Computed values

| Crystal | Symmetry | System | experiment | Functional | Remark | Result |
|---|---|---|---|---|---|---|
| NbAs | I4$_1$md, #109 | - | Debye temperature = 450 K (Weyl semimetal phase, single crystal, calorimetric, thermal relaxation calorimetry) | MACE-MPA-0+D3(BJ) (machine-learned potential) | - | elastic stiffness coefficient c$_{44}$ 104.1 GPa; Poisson's ratio from the Hill-averaged bulk and shear moduli 0.303; v$_L$ (polycrystal) 6.787 km/s; aggregate shear-wave velocity V$_S$ 3.606 km/s; Θ$_D$ (elastic) 467.2 K |
| Sc2PbSnO6 | R-3 | - | - | MACE-MPA-0 (machine-learned potential) | - | elastic stiffness coefficient c$_{44}$ 44.49 GPa; Poisson's ratio from the Hill-averaged bulk and shear moduli 0.312; v$_L$ (polycrystal) 5.891 km/s; aggregate shear-wave velocity V$_S$ 3.078 km/s; Θ$_D$ (elastic) 418.9 K |
| Cu$_2$InAlO$_4$ | P$\bar{3}$m1, #164 | - | - | SevenNet-l3i5+D3(BJ) (machine-learned potential) | - | elastic stiffness coefficient c$_{44}$ 25.16 GPa |
| TaTi2N3 | R32 | - | - | PET-OMat-S (machine-learned potential) | - | elastic stiffness coefficient c$_{44}$ 161.3 GPa; Poisson's ratio from the Hill-averaged bulk and shear moduli 0.219; v$_L$ (polycrystal) 7.857 km/s; aggregate shear-wave velocity V$_S$ 4.711 km/s; Θ$_D$ (elastic) 715.8 K |
| Co$_3$Pb$_2$ | R$\bar{3}$m, #166 | - | - | PET-OMat-S (machine-learned potential) | - | elastic stiffness coefficient c$_{44}$ 28.75 GPa; Poisson's ratio from the Hill-averaged bulk and shear moduli 0.328; v$_L$ (polycrystal) 2.970 km/s; aggregate shear-wave velocity V$_S$ 1.501 km/s; Θ$_D$ (elastic) 194.7 K |
| NaLiFe2As2 | P4mm | - | - | MACE-MPA-0 (machine-learned potential) | - | elastic stiffness coefficient c$_{44}$ 31.96 GPa |
| SrH$_2$ | P4$_2$/mnm, #136 | - | - | PET-MAD-S 1.6 (machine-learned potential) | - | elastic stiffness coefficient c$_{44}$ 21.42 GPa; Poisson's ratio from the Hill-averaged bulk and shear moduli 0.290 |
| NaAgIBr | R3m, #160 | - | - | PET-MAD-S 1.6 (machine-learned potential) | - | elastic stiffness coefficient c$_{44}$ 9.57 GPa; Poisson's ratio from the Hill-averaged bulk and shear moduli 0.344; v$_L$ (polycrystal) 2.815 km/s; aggregate shear-wave velocity V$_S$ 1.371 km/s; Θ$_D$ (elastic) 150.8 K |
| K$_3$Br$_2$I | P$\bar{6}$m2, #187 | - | - | SevenNet-0 (machine-learned potential) | - | elastic stiffness coefficient c$_{44}$ 4.78 GPa; Poisson's ratio from the Hill-averaged bulk and shear moduli 0.252; v$_L$ (polycrystal) 2.401 km/s; aggregate shear-wave velocity V$_S$ 1.382 km/s; Θ$_D$ (elastic) 131.6 K |
| TaV2C3 | P-6m2 | - | - | SevenNet-l3i5 (machine-learned potential) | - | elastic stiffness coefficient c$_{44}$ 77.46 GPa; Poisson's ratio from the Hill-averaged bulk and shear moduli 0.380 |
| Hf$_5$CO$_4$ | R$\bar{3}$m, #166 | - | - | MACE-MPA-0 (machine-learned potential) | - | elastic stiffness coefficient c$_{44}$ 89.63 GPa; Poisson's ratio from the Hill-averaged bulk and shear moduli 0.345; v$_L$ (polycrystal) 5.204 km/s; aggregate shear-wave velocity V$_S$ 2.533 km/s; Θ$_D$ (elastic) 372.0 K |
| Zr$_2$Ta | P3m1, #156 | - | - | PET-MAD-S 1.6 (machine-learned potential) | - | elastic stiffness coefficient c$_{44}$ 11.97 GPa |
| FeNiAgPb | P4mm, #99 | - | - | PET-OMat-S (machine-learned potential) | - | elastic stiffness coefficient c$_{44}$ 9.12 GPa; Poisson's ratio from the Hill-averaged bulk and shear moduli 0.451 |
| In$_4$TeSe$_2$S | P3m1, #156 | - | - | PET-OMat-S+D3(BJ) (machine-learned potential) | - | elastic stiffness coefficient c$_{44}$ 8.12 GPa |
| Ti$_3$TaCo$_{12}$ | R$\bar{3}$m, #166 | - | - | EAM (force field) | - | elastic stiffness coefficient c$_{44}$ 52.72 GPa |
| GeSn$_4$ | R$\bar{3}$m, #166 | - | - | DFT-PBEsol | - | elastic stiffness coefficient c$_{44}$ 20.89 GPa |
| WP | I41md | - | WP (Pnma): Debye temperature = 472 K (single crystal, calorimetric, low-temperature specific heat) | DFT-PBE | doubtful: differences from other cells or methods may come from unequal k-meshes, smearings or other settings | elastic stiffness coefficient c$_{44}$ 112.1 GPa; Poisson's ratio from the Hill-averaged bulk and shear moduli 0.286; v$_L$ (polycrystal) 5.741 km/s; aggregate shear-wave velocity V$_S$ 3.142 km/s; Θ$_D$ (elastic) 426.6 K |
| CuAu-ordered CuInTe2 | P-4m2 | at 2 GPa | CuInTe2 (I-42d) at ambient pressure: longitudinal speed of sound = 3.516 km/s (polycrystal, 295 K, ultrasonic pulse-echo), transverse speed of sound = 1.853 km/s (polycrystal, 295 K, ultrasonic pulse-echo); CuInTe2 (chalcopyrite, I-42d) at ambient pressure: Debye temperature = 195 K (calorimetric, 0 K value, low-temperature specific heat); CuInTe2 (I-42d) at ambient pressure: Poisson's ratio = 0.313 | DFT (LDA) | - | elastic stiffness coefficient c$_{44}$ 28.43 GPa; Poisson's ratio from the Hill-averaged bulk and shear moduli 0.351; v$_L$ (polycrystal) 3.792 km/s; aggregate shear-wave velocity V$_S$ 1.817 km/s; Θ$_D$ (elastic) 199.7 K |
| SnCSi | P3m1, #156 | - | - | PET-MAD-S 1.6 (machine-learned potential) | - | elastic stiffness coefficient c$_{44}$ 53.38 GPa; Poisson's ratio from the Hill-averaged bulk and shear moduli 0.249; theoretical Vickers hardness (H$_v$, empirical model) 9.821 GPa; v$_L$ (polycrystal) 6.187 km/s; aggregate shear-wave velocity V$_S$ 3.578 km/s; Θ$_D$ (elastic) 457.2 K |
| PbTiCl$_6$ | R3, #146 | - | - | PET-OMat-S+D3(BJ) (machine-learned potential) | - | elastic stiffness coefficient c$_{44}$ 6.50 GPa; Poisson's ratio from the Hill-averaged bulk and shear moduli 0.312 |
| MgZnSn2O6 | R3 | - | - | rigid-ion Morse (force field) | - | elastic stiffness coefficient c$_{44}$ 47.19 GPa |
| K$_2$ZrMoO$_6$ | P4/mmm, #123 | - | - | PET-OMat-S (machine-learned potential) | - | elastic stiffness coefficient c$_{44}$ 72.88 GPa; Poisson's ratio from the Hill-averaged bulk and shear moduli 0.229; v$_L$ (polycrystal) 7.724 km/s; aggregate shear-wave velocity V$_S$ 4.580 km/s; Θ$_D$ (elastic) 632.3 K |
| Al2PSb | P-4m2 | - | - | SevenNet-l3i5 (machine-learned potential) | - | elastic stiffness coefficient c$_{44}$ 36.42 GPa; Poisson's ratio from the Hill-averaged bulk and shear moduli 0.293; theoretical Vickers hardness (H$_v$, empirical model) 4.475 GPa; v$_L$ (polycrystal) 5.478 km/s; aggregate shear-wave velocity V$_S$ 2.961 km/s; Θ$_D$ (elastic) 334.8 K |
| B2NP | P-6m2 | - | - | PBE+D3(BJ) | - | elastic stiffness coefficient c$_{44}$ 8.46 GPa |
| CdZnTe$_2$ | P$\bar{4}$m2, #115 | - | - | PET-MAD-S 1.6 (machine-learned potential) | - | elastic stiffness coefficient c$_{44}$ 24.95 GPa; Poisson's ratio from the Hill-averaged bulk and shear moduli 0.308; v$_L$ (polycrystal) 3.445 km/s; aggregate shear-wave velocity V$_S$ 1.816 km/s; Θ$_D$ (elastic) 191.0 K |
| CoAl$_3$ | P4/mmm, #123 | - | - | EAM (force field) | - | elastic stiffness coefficient c$_{44}$ 47.01 GPa; Poisson's ratio from the Hill-averaged bulk and shear moduli 0.310 |
| Ga$_2$AlP$_2$As | P3m1, #156 | - | - | PET-MAD-S 1.6 (machine-learned potential) | - | elastic stiffness coefficient c$_{44}$ 40.32 GPa |
| Sc2Se2Te | I-4m2 | - | - | RPBE | doubtful: the cell is unstable against strain in DFT | elastic stiffness coefficient c$_{44}$ 10.61 GPa; Poisson's ratio from the Hill-averaged bulk and shear moduli 0.353; v$_L$ (polycrystal) 4.066 km/s; aggregate shear-wave velocity V$_S$ 1.936 km/s; Θ$_D$ (elastic) 207.9 K |
| In$_3$As$_2$P | P3m1, #156 | - | - | PBE+D3 | doubtful | elastic stiffness coefficient c$_{44}$ 22.46 GPa; Poisson's ratio from the Hill-averaged bulk and shear moduli 0.301; theoretical Vickers hardness (H$_v$, empirical model) 3.800 GPa; v$_L$ (polycrystal) 4.136 km/s; aggregate shear-wave velocity V$_S$ 2.206 km/s; Θ$_D$ (elastic) 241.3 K |
| Ge$_{11}$C | P3m1, #156 | - | - | SevenNet-0 (machine-learned potential) | - | elastic stiffness coefficient c$_{44}$ 21.40 GPa |
| wurtzite CdS | - | - | C44 = 15.04 GPa (hexagonal, single crystal, constant electric field), Poisson's ratio = 0.38 (hexagonal, polycrystal, 293 K), longitudinal speed of sound = 4.5 km/s (single crystal, 300 K, piezoelectrically active mode), transverse speed of sound = 1800 m/s (hexagonal, point group 6mm, single crystal, shear mode), Debye temperature = 219 K | MACE-MPA-0+D3(BJ) (machine-learned potential) | - | elastic stiffness coefficient c$_{44}$ 10.12 GPa; Poisson's ratio from the Hill-averaged bulk and shear moduli 0.405; v$_L$ (polycrystal) 3.866 km/s; aggregate shear-wave velocity V$_S$ 1.547 km/s; Θ$_D$ (elastic) 177.7 K |
| Co$_2$Ni$_6$Si$_3$Ge | P3m1, #156 | - | - | PET-OMat-S (machine-learned potential) | - | elastic stiffness coefficient c$_{44}$ 50.37 GPa; Poisson's ratio from the Hill-averaged bulk and shear moduli 0.374; v$_L$ (polycrystal) 5.934 km/s; aggregate shear-wave velocity V$_S$ 2.659 km/s; Θ$_D$ (elastic) 400.4 K |